Task: estimate the PBE+U result for RbFeCrF6 [Imma].
Answer: atomic volume 16 Å³/atom

Q: What does PET-OMat-S (machine-learned potential) give for Fe5CoB6 [Amm2] ((100)-plane biaxial strain: +3.6%, cell clamped out of plane)?
A: The E_strain is 32.41 meV atom⁻¹ and the average in-plane stress (tensile positive) is 16.56 GPa.

Task: estimate the PBEsol result for ordered Mg0.125Zn0.875O [P3m1].
Answer: electron effective mass 0.17 m0

Q: What does HSE06@PBE give for ordered InSe0.75S0.25 [P3m1] ((0001)-plane biaxial strain: +1.5%, cell clamped out of plane)?
A: The calculated direct band gap is 0.856 eV.

Task: estimate the HSE06@PBE result for a sheet of WSSe (+4% uniaxial strain along a shortest lattice vector).
Answer: calculated VBM–CBM gap 1.9 eV

Q: What does PBEsol give for HfWO4 [P21]?
A: The atomic volume is 11 Å³/atom.

Experiment gives unstrained Ag3Sn (Pmmn) a band gap of 0 eV (a metal, no gap).
Q: What does PBE give for orthorhombic Ag3Sn (uniaxially strained by +1.6% along [001])?
A: The calculated VBM–CBM gap is 0.0 eV.

Task: estimate the PBEsol result for TiSiO4 [C2] (-1% biaxial strain in the (010) plane).
Answer: cell length a 14.18 Å, lattice constant b 5.096 Å, lattice parameter c 9.222 Å, mass density 2.658 g/cc, nearest-neighbor distance averaged over all atoms 1.692 Å and minimum first-shell coordination distance d_min of Ti 1.793 Å

Task: estimate the PBEsol result for Ti2NBr [P-6m2].
Answer: atomic volume 13 Å³/atom

Q: What does LDA give for vanadium dioxide (VO2) [Fm-3m]?
A: The net magnetization is 0.3 μB/atom.

Q: What does LAK give for ScInGeO [R-3m]?
A: The density of states N(E) averaged over approximately EF ± 0.2 eV is 0.331 states/eV per atom.

Task: estimate the LDA result for 1T-SnSe2 [P-3m1].
Answer: shear modulus (VRH average) 20.86 GPa, E_VRH 54.52 GPa, second-order elastic constant C11 108.8 GPa, second-order elastic constant C12 36.49 GPa and second-order elastic constant C13 35.25 GPa

Q: What does PBEsol give for TlInSeTe [Ima2] (+2% biaxial strain in the (010) plane)?
A: The atomic volume is 30 Å³/atom.

Q: What does RPBE give for sodium chromite (NaCrO2) [C2/m] (at p = 4 GPa)?
A: The net magnetization is 0.0 μB/atom.

Q: What does GFN1-xTB (tight binding) give for ordered GaP0.5As0.5 [Cm] (+2.4% isotropic strain within the (010) plane)?
A: The E_strain is 10.45 meV atom⁻¹ and the average in-plane stress (tensile positive) is 2.774 GPa.

Q: What does PBE give for IrNi3 [R-3m]?
A: The net magnetization is 0.6 μB/atom.

Task: estimate the LDA+U result for Cu2MgMn3O8 [R-3m].
Answer: largest atomic spin magnetic moment 3.244 μB

Task: estimate the PBE result for K2AgFeF6 [Fm-3m] (+2% [111] uniaxial strain, lateral dimensions fixed) (remark: not the ground state).
Answer: largest atomic spin magnetic moment 4.097 μB, E_strain 1.327 meV atom⁻¹ and tension-positive uniaxial stress 1.013 GPa

Q: What does PBEsol give for HfNbCSi [R3m]?
A: The density of states N(E) averaged over approximately EF ± 0.2 eV is 0.646 states/eV per atom and the Fermi-surface average of vF is 3.766 10⁵ m/s.

Q: What does PBEsol give for IGZO (InGaZnO4) [R3m] (remark: doubtful)?
A: The εs is 11.

Experiment gives GaN (P63mc) a shear modulus of 121 GPa (wurtzite, single crystal, indentation), a Young's modulus of 320 GPa, a C11 of 390 GPa (single crystal, 300 K), a C12 of 145 GPa (wurtzite), a C13 of 106 GPa (wurtzite, single crystal, bulk) and a C33 of 398 GPa (single crystal, 300 K).
Task: estimate the PET-MAD-S 1.6 (machine-learned potential) result for hexagonal gallium nitride.
Answer: shear modulus (VRH average) 109.6 GPa, E_VRH 275.5 GPa, second-order elastic constant C11 348.2 GPa, second-order elastic constant C12 126.0 GPa, second-order elastic constant C13 92.10 GPa and second-order elastic constant C33 381.6 GPa

Task: estimate the PBE result for In2GaAs2Sb [P-3m1] (-1.6% biaxial strain in the (0001) plane).
Answer: softest optical mode frequency at q = 0 (negative if unstable) 54.67 cm^-1

Task: estimate the WC result for ordered AlP0.5Sb0.5 [P4/mmm] (at p = 1.5 GPa).
Answer: density of states N(E) averaged over approximately EF ± 0.2 eV 0.501 states/eV per atom

Task: estimate the PBEsol result for Ca2PH [P-6m2] (at p = 6 GPa).
Answer: atomic volume 23 Å³/atom

Task: estimate the PBE result for Y3ScCu4 [Im-3m] (+3% isotropic strain within the (001) plane) (remark: doubtful).
Answer: E_strain 12.85 meV atom⁻¹

When Y (P63/mmc) is measured, the volume is 33.79 Å³/atom (diffraction).
Q: What does BLYP give for hcp Y [P63/mmc]?
A: The atomic volume is 34 Å³/atom.

Task: estimate the r2SCAN result for LuAl2GaO6 [R3].
Answer: orientationally averaged effective hole mass (harmonic average) 2.090 m0

Task: estimate the PBEsol result for GeSiO4 [Cmmm] (+2% biaxial strain in the (001) plane).
Answer: electron effective mass 0.33 m0

Q: What does PET-OMat-S (machine-learned potential) give for MnCoPt3Ni3 [P-4m2]?
A: The second-order elastic constant C44 is 104.8 GPa, the Poisson's ratio (Voigt–Reuss–Hill average) is 0.300, the longitudinal sound velocity vl (polycrystalline) is 4.563 km/s, the vt (polycrystal) is 2.439 km/s and the θD^el is 344.1 K.

Experiment gives unstrained EuO (rock salt, Fm-3m) an ordered moment of 6.9 μB (for Eu).
Q: What does LAK give for europium monoxide (EuO) [Fm-3m] (uniaxially strained by -0.5% along [111])?
A: The Fermi-surface average of vF is 1.370 10⁵ m/s, the largest atomic spin magnetic moment is 6.475 μB, the E_strain is 0.253 meV atom⁻¹ and the tension-positive uniaxial stress is -0.653 GPa.

Q: What does MACE-MPA-0 (machine-learned potential) give for an atomically thin sheet of SnSeTe?
A: The softest optical mode frequency at q = 0 (negative if unstable) is 93.99 cm^-1.

Task: estimate the r2SCAN result for In8N5P3 [P3m1].
Answer: cell length a 3.772 Å, lattice parameter c 24.66 Å, mass density 5.911 g/cc and nearest-neighbor distance averaged over all atoms 2.266 Å